Simulation summary

monoclinic As4P3Cl3 (space group No. 7) was studied in HSE06@PBE, where its theoretical smallest direct gap equals 1.279 eV.
Within HSE06@PBE, trigonal ordered Si0.5Ge0.5 (space group No. 156) is found to have a theoretical smallest direct gap of 1.459 eV.
beta-indium(II) selenide (-4.5% biaxial strain in the (0001) plane) was studied in GW (G0W0@PBE), where its theoretical smallest direct gap equals 1.810 eV. Experimentally, unstrained InSe (P63/mmc) has a band gap of 1.27 eV (300 K, optical absorption).
ZrTi3O8 (space group P2) (at 15 GPa) was studied in HSEsol, where its theoretical smallest direct gap equals 4.112 eV.
monoclinic NaLi2Sc3N3Cl3 (space group No. 8) (+1.2% biaxial strain in the (010) plane) was studied in r2SCAN+rVV10, where its theoretical smallest direct gap equals 3.914 eV.
Within DFT-PBEsol, rhombohedral aluminium oxide (space group No. 160) (-1.2% uniaxial strain along [0001]) is found to have a theoretical smallest direct gap of 4.156 eV. Experimentally, unstrained Al2O3 (corundum, R-3c) has a band gap of 9.1 eV (300 K, normal-incidence specular reflectance).
NaTaSO2 (space group P4/mmm) (-2% biaxial strain in the (110) plane) was studied in DFT (LDA), where its theoretical smallest direct gap equals 1.209 eV.
Within HSE06@PBE, cubic tungstic oxide (+1.6% biaxial strain in the (001) plane) is found to have a theoretical smallest direct gap of 3.109 eV. When unstrained WO3 (P21/c) is measured, the smallest direct gap is 3.5 eV (direct optical gap, photoelectrochemical).
Within HSEsol, Sn3Ge3N8 (space group Imm2) is found to have a theoretical smallest direct gap of 1.647 eV.
Within HSE03, GaB2N2P (space group Amm2) is found to have a theoretical smallest direct gap of 1.516 eV.
Within HSE06@PBE, orthorhombic Ba2CaAs2 (space group No. 36) (+3.6% biaxial strain in the (001) plane, other dimensions held) is found to have a theoretical smallest direct gap of 1.720 eV.
monoclinic CaMgZn4As4 (space group No. 10) (-3.6% biaxial strain in the (001) plane, other dimensions held) was studied in DFT-r2SCAN, where its theoretical smallest direct gap equals 0.895 eV.
tetragonal Sr2SnGeF8 (space group No. 99) was studied in optB86b-vdW, where its theoretical smallest direct gap equals 3.769 eV.
Cs2Au2Br3Cl3 (space group Fmm2) (-1.2% biaxial strain in the (100) plane) was studied in DFT-PBE (remark: doubtful), where its theoretical smallest direct gap equals 0.656 eV.
Within HSE06@PBE, a two-dimensional structure of WSSe (-2.4% biaxial strain in its plane) is found to have a theoretical smallest direct gap of 2.805 eV.
monoclinic zirconium(IV) iodide (space group No. 13) (at 6 GPa) was studied in GLLB-SC, where its theoretical smallest direct gap equals 1.914 eV.